DFT results

vdW-DF3-opt2 predicts that indium orthovanadate (space group Cmcm) has a bulk modulus of 80 GPa. In the lab, InVO4 (Cmcm) shows a bulk modulus of 69 GPa (CrVO4-type).
HSEsol gives hafnium nickel stannide half-Heusler a bulk modulus of 148 GPa.
r2SCAN+D4 predicts that orthorhombic chromium monoarsenide has a bulk modulus of 107 GPa.
SCAN gives NaCrSi2O6 (space group C2/c) a bulk modulus of 137 GPa. As measured, it has a bulk modulus of 127.5 GPa (single crystal, single-crystal X-ray P-V data to 9.28 GPa).